Calculated properties

| Crystal | Symmetry | System | experiment | Method | Remark | Result |
|---|---|---|---|---|---|---|
| a regular Ge-Ge bond near the interface of GeO2 on Ge(001) | - | 1.1 Å into the Ge from interface 1, total charge 0, reaction: Ge-Ge + H2 → Ge-H + H-Ge | - | r²SCAN + transition-state theory with a kT/h prefactor | one path at one site in one model; the reactants have a lower arrangement; not checked against measurements | log10 of the ZPE-corrected forward rate constant in s⁻¹ at 125 °C -12.8; log10 of the ZPE-corrected forward rate constant in s⁻¹ at 400 °C -2.0 |
| RuO4 on clean C54-TiSi2(001) | - | coverage 0.64 per nm², reacted: split into RuO3 (on Si and Ti) and O (on Si and Ti), 1 Ru-O bond opened | - | r²SCAN+rVV10 | not checked against measurements; the thin slab distorts; the surface is metastable, as it has a lower form; other products may be lower | reactive chemisorption energy, gas-phase reference (negative = exothermic) -11.06 eV |
| added K atom in a-In2O3 | - | Fermi level in the centre of the gap | - | r²SCAN+rVV10 on r²SCAN geometries | not checked against measurements; a learned potential made the glass | thermodynamically stable charge state 1 e |
| amorphous In-Ga-Zn oxide (In:Ga:Zn = 1:1:4) | - | Zn atom (neighbours O at 1.88, 1.91 and 1.93 Å; nearest metal Zn at 2.87 Å; 2.27 Å from the defect) at an O vacancy (charge +1; the missing O was bonded to 4 Zn; nearest metals Zn at 1.9 Å, Zn at 2.1 Å, Zn at 2.3 Å, Zn at 3.1 Å and In at 3.5 Å) | - | HSE06 on r²SCAN geometries | a learned potential made the glass; this form is never the stable one in HSE06 | s-orbital spin population in the atom's PAW sphere 0.003 electrons; p contribution to the atom's net spin in its projector augmented-wave (PAW) sphere 0.009 electrons; d-projected spin population within the atomic PAW sphere 0.012 electrons |
| oxygen interstitial defect in a-Ga-Zn-O, Ga/Zn = 5/1 | - | at a site where it rests at charge 0 as a peroxide ion, with O bonded to Ga at 1.94 Å, Ga at 2.27 Å, and O bonded to Ga at 1.92 Å, Zn at 2.25 Å, Ga at 2.32 Å | - | HSE06 (relaxed in HSE06) | a learned potential made the glass; not checked against measurements, and a related check on crystals missed; one site in one model | (0/-1) defect level below the bottom of the conduction band 1.89 eV; (-1/-2) defect level below the bottom of the conduction band 1.86 eV; (0/-2) defect level above the top of the valence band 1.54 eV; (0/-1) defect level above the top of the valence band 1.52 eV; (-1/-2) defect level above the top of the valence band 1.55 eV |
| a-SiO2 with a surface OH coverage of 4.1 per nm² | - | inhibitor layer of ethanol (bound by EtOH + OH* → C2H5O* + H2O), lateral cell area: 1.45 nm² | - | optB88-vdW//r²SCAN+rVV10 | r2SCAN+rVV10 missed its lab check on layers' densities and losses; one patch of a glass that a learned potential made; the slab has a lower form; this layer may not form | coverage-dependent reaction energy per added molecule (0 to 0.7 molecules per nm²) -0.29 eV; coverage-dependent reaction energy per added molecule (0.7 to 1.4 molecules per nm²) -0.26 eV; coverage-dependent reaction energy per added molecule (1.4 to 2.1 molecules per nm²) -0.23 eV; coverage-dependent reaction energy per added molecule (2.1 to 2.8 molecules per nm²) -0.13 eV; coverage-dependent reaction energy per added molecule (2.8 to 3.4 molecules per nm²) -0.08 eV; coverage-dependent reaction energy per added molecule (3.4 to 4.1 molecules per nm²) 0.26 eV |
| bare (110) face of tungsten | - | reaction HfCp(NMe2)3 → C11H22HfN3* + H* (by C-H scission; HfCp(NMe2)3 = (cyclopentadienyl)tris(dimethylamido)hafnium), lateral cell area: 1.13 nm² | - | r²SCAN+rVV10 | this method missed its lab check on barriers; crowded by its periodic images | ΔE‡ relative to the separated reactants -3.21 eV |
| F⁻ formation from gaseous SO2F2 by electron-induced ion-pair dissociation, leaving SO2F⁺ | - | - | - | PBE0-D3(BJ)//ωB97X-D3(BJ) | not checked against measurements | thermochemical onset at 0 K 11.89 eV |
| O-vacancy defect near the interface of an amorphous Al2O3 film on amorphous SiO2 | - | within a-Al2O3, 4.4 Å beyond interface 1, first shell of 3 Al | - | TASK | one site in one model; shallow levels aren't counted; a lower structure may be missing | stable charge state at the VBM of amorphous Al2O3 2 e; defect charge state with the Fermi level at the conduction band edge of amorphous Al2O3 -2 e |
| hydroxylated monoclinic HfO2(-111) surface (2.3 terminal OH/nm², 2.3 bridging OH/nm²) | - | O atom (bonded to C, and to Hf of the surface) of intact adsorbed hexafluoroacetylacetone (enol), 0.76 nm⁻² coverage | - | PBEsol ΔSCF on r²SCAN+rVV10 geometries | not checked against measurements; at best metastable, as a reacted form is lower; a bond of the surface opens | core-level O 1s binding-energy shift (relative to O bonded to C in gaseous Hhfac) -2.11 eV |
| clean Si(001)-2×1 | - | reaction SiH2I2(g) → SiH2I* + I* (dissociative adsorption; the two halves go to neighbouring atoms of two dimers in one row) at whichever two nearby dimer atoms give the lowest path (bare Si and bare Si), 2.36 nm² cell | - | rev-vdW-DF2//r²SCAN+rVV10 | not checked against measurements; a state with two lone dangling bonds may have a lower, spin-polarized form | reaction energy from separated reactants to product -2.56 eV |
| Al3Ta | I4/mmm | tetragonal D0_22, Al excess of 0.2 at.% | - | r²SCAN + dilute-defect thermodynamics | this method missed its lab check on diffusion in compounds | effective activation energy for Al-vacancy-mediated diffusion in the basal plane at 300 °C (formation + migration) 3.34 eV; total effective activation energy Q for diffusion perpendicular to the c axis by the Al antisite/vacancy defect pair at 300 °C, sum of formation and migration terms 5.34 eV; total effective activation energy Q for diffusion perpendicular to the c axis by the Ta antisite/vacancy defect pair at 300 °C, sum of formation and migration terms 6.68 eV; E_a,eff(Al_i, basal, 300 °C), formation + migration 4.86 eV; E_a,eff(Ta_i, basal, 300 °C), formation + migration 9.24 eV |
| a 5-atom Rh cluster on Mo(110) | - | unreacted with the surface | - | RPBE | the same calculation in r2SCAN+rVV10 missed its lab check | energy of the heaped or upright form less the flat-lying form 2.57 eV |
| GaN | P63mc | Mg on Ga's site at the inversion domain boundary of the type IDB* on (10-10), charge -1 | - | r²SCAN | - | Bader charge on Mg at the site closest to the fault plane 1.70 e; nearest-neighbour distance of Mg at the site closest to the fault plane 2.013 Å; Q_Bader(Mg), far from the fault 1.70 e; nearest-neighbor distance of Mg far from the fault 2.031 Å |
| β-Si3N4(0001) surface with 6.0 NH2/nm² and 6.0 NH/nm² | - | reaction N-SiH2(NEt2)* + H → N-SiH2(NEtCHMe)* + H2 (hydrogen abstraction by a radical; following N-H* + SiH2(NEt2)2 → N-SiH2(NEt2)* + HNEt2; the grafted Si is bonded to one NH of the surface), 1.50 nm² slab cell | - | ωB97M-V//r²SCAN+rVV10 with a CCSD(T) cluster correction | not checked against measurements; no saddle was found | maximum uphill energy along the full pathway through desorption, from any state to any later one 0.20 eV |
| ZnO(0001) (wurtzite, hydroxylated, bridging OH 5.6/nm²) | - | band of the symmetric Si-C stretch of CH3 bonded to Si (one mode per cell) at the reacting site after the step O-H* + SiMe3(NMe2) → O-SiMe3* + HNMe2, lateral cell size 1.1 nm² | - | PBEsol | not checked against measurements; the slab has an unscreened polarization field; the product may have lower forms | infrared intensity per cell for polarization perpendicular to the surface 0.0 km/mol |
| reaction SiI* + H* → HI* + Si* on Si-terminated hexagonal MoSi2(10-11) | - | - | - | rev-vdW-DF2 | this method missed its lab check; no saddle was found on the path | proposed-path barrier height with the reactants adsorbed far apart as the zero of energy 1.65 eV |
| orthorhombic antipolar HfO2 (space group No. 61, Pbca) containing strontium on 3.12% of its cation sites and charge-balancing oxygen vacancies on 1.56% of its O sites | - | in-plane cell vectors of the polar phase's (111) plane scaled by +2% biaxial strain, own orientation of lowest energy, one special quasi-random Hf31SrO63 cell | - | HSE06 on r²SCAN+rVV10 geometries | not checked against measurements | E_HOMO − E_HOMO(polar Pca2_1 film), anion-aligned -0.05 eV; conduction band minimum relative to that of the polar Pca21 film (aligned at the anions) 0.49 eV |
| second intermediate in the aqueous cleavage of the Si-O bond of Si(NHSiH3)2(OH)-OSiH3 (a cluster model of silicon oxynitride) by acid hydrolysis with H3O⁺ | - | 3 further explicit waters, etchant at 1 mol/L, associative path; at this point: adduct | - | B3LYP-D4/C-PCM | - | Si–O(leaving group) distance 1.646 Å |
| V_O near the interface of m-HfO2 (001) over amorphous SiO2 | - | 1.5 Å into monoclinic HfO2 from interface 1, site bonded to 3 Hf | - | HSE06 | one site in one model; one charge is only metastable; this method missed its lab check | ε_opt(-2→-1) above the m-HfO2 VBM 4.91 eV; relaxation energy after the vertical transition from charge -2 to -1 0.98 eV; configuration coordinate displacement ΔQ for the -1/-2 transition 6.2 amu^½ Å |
| hydroxylated monoclinic ZrO2(-111) with 4.5 bridging OH nm⁻² | - | reaction Ru(tmm)(CO)3 → Ru(tmm)(CO)2* + CO (Ru(tmm)(CO)3 = tricarbonyl(trimethylenemethane)ruthenium) at a full inhibitor layer of aniline (bound by aniline + OH* → C6H6N* + H2O; 2.3 per nm²), less one molecule per cell,, lateral cell area: 1.33 nm² | - | HSE06-D3(BJ)//r²SCAN+rVV10 | not checked against measurements | reaction energy from the separated reactants to the adsorbed products 0.07 eV; reaction energy to the fully separated products, referenced to the separated reactants -0.04 eV |
| Au | - | - | a = 4.08 Å (fcc) | RPBE | - | unit-cell parameter a 4.1981 Å |
| ZnInGaO4 | R3m | hafnium on the gallium site, ordered model, q = +1, n_def = 1×10²⁰ cm⁻³, without phonon-carrier scattering | - | HSE06 (partly with r²SCAN force constants) + T-matrix and Boltzmann transport | the same calculation in r2SCAN missed its lab check on dopants that give free carriers; the real, disordered material conducts heat much less well | mean inverse phonon lifetime at 0.5 THz from the defect mass difference alone 0.013 ns⁻¹; mean inverse phonon lifetime at 1 THz from the defect mass difference alone 0.23 ns⁻¹; mean inverse phonon lifetime at 1.5 THz from the defect mass difference alone 1.5 ns⁻¹; mean inverse phonon lifetime at 2 THz from the defect mass difference alone 5.8 ns⁻¹; mean inverse phonon lifetime at 3 THz from the defect mass difference alone 12 ns⁻¹; mean inverse phonon lifetime at 4 THz from the defect mass difference alone 47 ns⁻¹ |
| gas-phase reaction In(NMe2)(OiPr)2 → In(NMe2)(OiPr) + OiPr | - | - | - | ωB97M-V//PBE0-D3(BJ) | not checked against measurements | DH_298 (bond dissociation enthalpy) 306.0 kJ mol⁻¹; reaction Gibbs energy, Δ_rG, at T = 298 K and p = 1 bar 248 kJ mol⁻¹; reaction Gibbs energy, Δ_rG, at T = 500 K and p = 1 bar 206 kJ mol⁻¹; reaction Gibbs energy, Δ_rG, at T = 700 K and p = 1 bar 163 kJ mol⁻¹ |
| gaseous CoCp(N2) | - | name: (cyclopentadienyl)(dinitrogen)cobalt | - | ωB97M-V without VV10//ωB97X-D3(BJ) | - | electric dipole moment 1.51 D |
| Al(111) with 1/4 ML of substitutional Zn in the topmost layer | - | - | - | RPBE | the added element's arrangement is assumed | vacuum work function 3.9 eV |
| amorphous In-Ga-Zn oxide (In:Ga:Zn = 3:1:2) | - | O atom (neighbours Ga at 1.88 Å (which has 4 O), In at 2.20 Å (5 O), In at 2.25 Å (6 O), In at 2.33 Å (5 O); 2.71 Å from the defect) at an O vacancy holding one H (charge +1; as H on metal; the missing O was bonded to 3 In; nearest metals In at 2.0 Å, In at 2.0 Å, In at 2.2 Å, Ga at 3.5 Å and Zn at 3.7 Å) | - | HSE06 on r²SCAN geometries | such values missed their lab check; a learned potential made the glass | ¹⁷O C_Q -2.58 MHz; electric field gradient asymmetry parameter 0.81 |
| wurtzite-structure AlN containing 8.33 at.% magnesium and 8.33 at.% silicon relative to total cations | - | film orientation (0001), +2% biaxial strain, Al40Mg4Si4N48 simulation cell, one quasi-random structure | - | r²SCAN+rVV10 | not checked against measurements | longitudinal wave velocity along the c axis at constant electric displacement 10.47 km s⁻¹ |
| elementary step CHOH* → CH* + OH* on NiSi(111) with mixed Ni/Si termination | - | - | - | RPBE//rev-vdW-DF2 | not checked against measurements | reaction energy E_rxn, non-interacting separate adsorbates -1.74 eV |
| GaAs | - | arsenic vacancy, charge +2, spin 1/2, about C3v symmetry, nucleus: As with 4 Ga at 2.41 to 2.48 Å, 2.41 Å from the atom with the most spin, mean of 3 alike | - | DD-PBE0 on HSE06 geometries | this charge is never the stable one; the isotropic part lacks core polarization | ⁷⁵As isotropic hyperfine coupling constant a_iso -0.89 MHz; axial hyperfine interaction parameter b for ⁷⁵As (where A∥ = a + 2b) 5.77 MHz |
| amorphous In-Ga-Zn oxide (In:Ga:Zn = 2:2:1) | - | Zn atom (neighbours O at 1.91, 1.93, 1.98 and 2.08 Å; nearest metal Zn at 2.87 Å), defect-free, quenched sample 1 | - | LAK ΔSCF on r²SCAN geometries | not checked against measurements; a learned potential made the glass | ΔE_B(Zn 2p) with respect to the pristine-film Zn average 0.18 eV |
| 1 ML H(fcc)/Ru(0001) | - | surface Ru atom (bonded to 2 H and 9 Ru, and to O of the adsorbate; level with the adsorbate-free surface's top heavy atom; one of 2 alike) beside intact adsorbed O3, 0.99 nm⁻² coverage | - | r²SCAN ΔSCF on r²SCAN+rVV10 geometries | at best metastable, as a reacted form is lower; a bond of the surface opens | binding energy of the Ru 3d5/2 photoemission line (zero at the Fermi level, calibrated using one measured line) 279.84 eV; ΔBE(Ru 3d5/2) vs. the substrate peak -0.15 eV; Ru 3d5/2 BE shift from the substrate line (initial-state part only) -0.10 eV; core-hole screening contribution to the Ru 3d5/2 BE shift relative to the substrate signal -0.05 eV |